LDA predicts that orthorhombic LiFeNbO4 (Imma, no. 74) has a volume of 10.7 Å³ per atom.

MACE-MPA-0 (machine-learned potential) gives tetragonal Sr2ScSbO6 (I4/m, no. 87) (remark: without LO-TO splitting) a highest zone-center phonon frequency of 739 cm⁻¹.

PBEsol predicts that β-NaFeO2-type ZnGeN2 (biaxially strained by +1.5% in the (001) plane) has a longest distance from Ge to its first shell of neighbours of 1.893 Å and a strain normal to the (001) plane of -0.770 %.

PBEsol gives 2H-SiC (P63mc) (-2% biaxial strain in the (11-20) plane) an energy relative to the unstrained cell of 15.58 meV/atom and a mean in-plane stress, positive in tension of -11.54 GPa.

r2SCAN gives Zr4C3N (Pm-3m) a volume of 12.8 Å³ per atom.

PET-MAD-S 1.6+D3(BJ) (machine-learned potential) predicts that D019 Ti3Ga ([11-20] axis strained uniaxially by -0.75%) has an energy relative to the unstrained cell of 0.358 meV/atom and a uniaxial stress, positive in tension of -0.989 GPa.

HSE06@PBE predicts that orthorhombic SrCaZr2O6 (Imm2, no. 44) has a calculated smallest direct gap of 5.666 eV.

PBEsol gives tetragonal Zr3HfO8 (P-4m2, no. 115) (remark: doubtful) a hole mass (harmonic mean over directions) of 1.642 m_e.

PBEsol gives monoclinic CuAl3 (C2/m, no. 12) ([100] axis strained uniaxially by -1.2%) (remark: without LO-TO splitting) a highest zone-center phonon frequency of 370 cm⁻¹.

LDA gives rhombohedral CoNi4Si10 (R-3m, no. 166) ([0001] axis strained uniaxially by +1%) a volume of 12.6 Å³ per atom.

PBEsol gives fluorite-type VH2 (remark: without LO-TO splitting) a highest zone-center phonon frequency of 1379 cm⁻¹.

r2SCAN predicts that Zr2TiVSi4 (Pmm2) (at 9 GPa) has a longest distance from V to its first shell of neighbours of 2.512 Å and a change in volume of -5.901 %.

PBE0 gives LaYO3 (P3m1) (-1.5% uniaxial strain along [1-100]) (remark: doubtful: the k-points may have missed a band edge, or a crossing of bands) a calculated band gap of 6.32 eV.

HSE06@PBE predicts that lanarkite-type Pb2MoO5 ([010] axis strained uniaxially by -1%) has a calculated smallest direct gap of 4.249 eV.

PBEsol gives zircon-type ZrSiO4 ([110] axis strained uniaxially by -1.5%) a mean electronic relative permittivity of 4.225 and a long-wavelength refractive index (mean over directions) of 2.056. In experiments on unstrained ZrSiO4 (zircon, I41/amd), the electronic permittivity is 3.84 (at optical frequencies, approximate) and the refractive index is 1.923 (at 589 nm, approximate).

rev-vdW-DF2 predicts that 3R graphite (C) (biaxially strained by -2% in the (0001) plane) has an energy relative to the unstrained cell of 29.76 meV/atom and a mean in-plane stress, positive in tension of -27.59 GPa.

PBEsol gives rhombohedral NaSbS2 (R-3m, no. 166) a mean electron effective mass of 0.24 electron masses.

PBE+U predicts that monoclinic Li2Cr4O7 (C2/c, no. 15) has a largest spin moment on one atom of 2.910 μB.

LDA gives monoclinic B3SbP2 (Cc, no. 9) a mean electron effective mass of 0.29 electron masses.

SevenNet-l3i5 (machine-learned potential) gives tetragonal ZnSnO2 (P4mm, no. 99) (remark: doubtful: it includes the strain energy of another functional's geometry) a formation energy of -1.15 eV per atom.

WC gives CuBr (P63mc) (remark: doubtful: it includes the strain energy of another functional's geometry) an energy relative to the Pa-3 structure of -29.48 meV/atom.

MACE-MPA-0 (machine-learned potential) predicts that tetragonal CeRhZn2In3 (P-4m2, no. 115) has a formation energy of -0.36 eV per atom.

r2SCAN predicts that hexagonal TaVN2 (P-6, no. 174) ([1-100] axis strained uniaxially by +0.75%) has a mean transverse strain of -0.192 %.

CHGNet 0.3.0 (machine-learned potential) predicts that MnCoNi2 (Pmmm) (-4.5% uniaxial strain along [001]) has a volume of 10.9 Å³ per atom.

PBE predicts that B1 LaN has a volume of 18.7 Å³ per atom. Experimentally, LaN (Fm-3m) has a volume of 18.62 Å³/atom (diffraction).

TASK gives 2H-GaP (biaxially strained by -1% in the (0001) plane) a mean electron effective mass of 0.34 electron masses. When unstrained GaP (zincblende, F-43m) is measured, the electron mass is 0.35 m_e (X minimum).

rev-vdW-DF2 gives monoclinic MgCdSn2O4 (Pm, no. 6) a volume of 16.8 Å³ per atom.

r2SCAN gives berlinite (AlPO4) (P3_121, no. 152) (biaxially strained by -0.8% in the (11-20) plane) a volume of 12.8 Å³ per atom. In experiments on unstrained AlPO4 (P3221), the volume is 12.88 Å³/atom (298 K, diffraction).

PBEsol0 gives zinc-blende ZnSe (F-43m) a calculated band gap of 2.78 eV. Experiment gives ZnSe (F-43m) a band gap of 2.7 eV (bulk).

PBE predicts that trigonal HfTe2 (P-3m1, no. 164) (biaxially strained by +3.6% in the (0001) plane) has a calculated band gap of 0.00 eV.

PBE gives orthorhombic Lu2Mn2Ge3Si (Immm, no. 71) a volume of 17.8 Å³ per atom.

PBE gives a freestanding sheet of PbGeO2 an ionization potential of 4.60 eV.